First-principles data

PBE predicts that rock-salt SnTe in Fm-3m, #225 has a V/N of 32.7 A^3/atom. In experiments on SnTe (Fm-3m), the volume is 31.11 Å³/atom (diffraction). CHGNet 0.3.0 (machine-learned potential) predicts that ordered Mg$_{0.5}$Cd$_{0.5}$S$_{0.5}$Te$_{0.5}$ in R3m, #160 has a V/N of 29.2 A^3/atom.